Computed values

Li3VO4 (Pmn21) by TASK -> calculated Eg,dir^TASK − Eg,fund^TASK 0.05 eV
Cu2Sc2O5 (Pna21) by r²SCAN+U -> magnetization M 0.00 Bohr magnetons per atom
monoclinic BiNiO3 (P21/c) by r2SCAN meta-GGA -> bulk modulus K 148 GPa
tetragonal Na2NbF6 (P42/mnm) by r2SCAN meta-GGA (remark: the magnetic order is undecided) -> maximum local magnetic moment 0.47 μB, saturation magnetic polarisation Js 0.09 T, FM stabilisation energy against the most favourable competing order 0.0 meV per magnetic atom
CaIn2P2 (P63/mmc) by Boltzmann equation in r²SCAN+rVV10 -> fraction of the phonon thermal conductivity carried by interband tunneling at room temperature (r2SCAN BTE) 1.70 %, κph anisotropy ratio (max/min, 300 K, r2SCAN-BTE) 1.15, minimum over directions of the lattice thermal conductivity κl at room temperature from r2SCAN Boltzmann transport 5.99 W/m·K, mean relative phonon linewidth at room temperature (BTE, r2SCAN) 1.47 %, mean phonon thermal conductivity κph at room temperature calculated using r2SCAN with van der Waals corrections 6.6 W/m·K
trigonal Nb2C (P-3m1) by rev-vdW-DF2 -> ρ 7.81 g/cc, formation energy with respect to competing phases 15 meV per atom, N(EF) 0.41 per eV per atom [measured: density = 7.85 g/cm³ (Mo2C type, x-ray)]
tetragonal Cd4BeS5 (I-4) by strained cells' levels (r²SCAN, without spin-orbit coupling) -> deformation potential E_def of the valence band 1.2 eV
monoclinic Ga3SiCN3 (Pm) by r²SCAN with the gap of HSE06, with independent particles -> maximum refractive index over all polarization directions at a wavelength of 1550 nm 2.37
orthorhombic Y4AuTe3 (Cmmm) by r²SCAN+rVV10 -> average volume per atom 28.5 Å³/atom
tetragonal ZrCuGeAs (P4/nmm) by r2SCAN meta-GGA -> ratio of the second-largest to the largest principal plasma energy 1, total solar absorptance of a smooth, flat surface 47 %, T_vis (daylight, 10 nm thick film) 22 %, localized surface plasmon resonance quality factor −ε1/ε2 at 633 nm 0.00, reflectivity R(λ = 633 nm) 49 %, reflectance difference between polarizations at 633 nm 1 points
tetragonal Cu2GaAlTe4 (I-4) by r2SCAN meta-GGA -> ε∞ (r2SCAN) 9.99
tetragonal Y4TaN5(130) (I4) by r2SCAN meta-GGA -> surface energy per unit area 1.20 J/m²
triclinic Ag2HgGeSe3S (P1) by r²SCANh -> average volume per atom 25.3 Å³/atom
rhombohedral GaMoF6 (R-3) by r²SCAN+U -> ρ 4.56 g/cc, formation energy with respect to competing phases -5 meV per atom
Mg4ZnSe5 (R3m) by r²SCAN+rVV10 -> lattice contribution to the thermal conductivity at room temperature, maximized over direction (Boltzmann equation, r2SCAN functional) 15.03 W/m·K
orthorhombic Li3PS4(230) (Pmn21) by r²SCAN+rVV10 -> surface energy per unit area 0.37 J/m²
Y4Al2O9 (P21/c) by HSE06 hybrid DFT -> calculated VBM–CBM gap 6.03 eV
ferroelectric LiTaO3 (R3c) by Boltzmann equation in r²SCAN -> fraction of the phonon thermal conductivity carried by interband tunneling at room temperature (r2SCAN BTE) 6.00 %, κph anisotropy ratio (max/min, 300 K, r2SCAN-BTE) 1.40, lowest directional κL at room temperature (r2SCAN) 5.92 W/m·K, mean relative phonon linewidth at room temperature (BTE, r2SCAN) 2.60 %, average lattice thermal conductivity at room temperature from the Boltzmann transport equation with r2SCAN 6.71 W/m·K [measured: thermal conductivity = 4.2 W/(m K) (single crystal)]
cubic ZrOS by r²SCAN+rVV10 -> G-modulus 59 GPa, Young's modulus of elasticity 157 GPa
ilmenite-type LiNbO3 (R-3) by r2SCAN meta-GGA -> magnetization M 0.00 Bohr magnetons per atom
corundum-type Ga2O3 by HSE06 hybrid DFT -> ΔEf -1.93 eV atom⁻¹ [measured: Ga2O3 (C2/m): formation enthalpy = -255.8 kcal/mol (298 K, combustion)]
tetragonal Cu2InAlS4 (I-4) by r2SCAN meta-GGA -> ΔEf -0.81 eV atom⁻¹
trigonal HfTi2C3 (P-3m1), spin polarization neglected by r2SCAN meta-GGA -> ρ 7.85 g/cc, E_coh 7.40 eV atom⁻¹, N(EF) 0.125 per eV per atom
γ-In2Se3 (P61) by r²SCAN+rVV10 -> bulk modulus K 28 GPa [measured: bulk modulus = 28.2 GPa (powder, synchrotron X-ray diffraction to 3 GPa)]